DFT results

compound; symmetry; theory; calculated minimum direct band gap [eV]; experiment
KSi3AsSe5; P1; DFT-HSE06; 2.56; -
Bi2LaO4Cl; P4/mmm; DFT-HSE06; 2.70; Bi2LaO4Cl (P21/c): band gap 2.79 eV (powder, optical absorption edge)